## SrIn2TiO6 (R32), in the SrLa2TiO6 lattice
LAK results
CBM effective mass: 0.49 mₑ

## zinc-blende GaAs (F-43m), -3% uniaxial strain along [001], other dimensions held
DFT-PBE results
lowest ω_opt(Γ) (< 0 if imaginary): 266.2 cm⁻¹

## quartz-type germanium dioxide
PET-OMat-S (machine-learned potential) results
volume: 14.4 Å3/atom
experimental value: volume 13.53 Å³/atom (diffraction)

## Ru5Co (P-6m2)
DFT (LDA) results
D(E) averaged from about 0.2 eV below to about 0.2 eV above E_F: 0.926 states/eV per atom
spin polarization near E_F: 1.61 %
largest local magnetic moment (spin contribution): 0.870 Bohr magnetons

## Hf2ZrNbO8 (P-4m2), +2.4% (001) biaxial strain, out-of-plane dimension fixed
DFT-PBEsol results
calculated VBM–CBM gap: 0.00 eV

## GeSi5 (I-4m2)
GW (G0W0 from PBE) results
calculated lowest direct bandgap: 1.116 eV

## In4PO4Cl (C2/m)
DFT-PBE results
enthalpy of formation: -1.02 eV per atom

## RuNi2Al (Fm-3m)
DFT-PBEsol results
volume: 12.0 Å3/atom

## Ta5NbN6 (P-6)
rSCAN results
D(E) averaged from about 0.4 eV below to about 0.4 eV above E_F: 0.111 states/eV per atom

## CsB2C6 (Amm2), +1.6% uniaxial strain along [010], other dimensions held
DFT-PBE results
remark: doubtful
ΔE vs. the undeformed cell: 2.937 meV per atom

## Cu2Co3 (P-3m1)
DFT-PBE results
ρ: 7.926 g/cc
avg. NN distance r_NN: 2.353 Å
length of lattice vector a: 3.897 Å
unit-cell edge length c: 4.841 Å
average distance from the Co site to the atoms in its nearest-neighbour shell: 2.555 Å

## In2Ga2SSe3 (P3m1)
DFT-HSE06 results
calculated lowest direct bandgap: 1.398 eV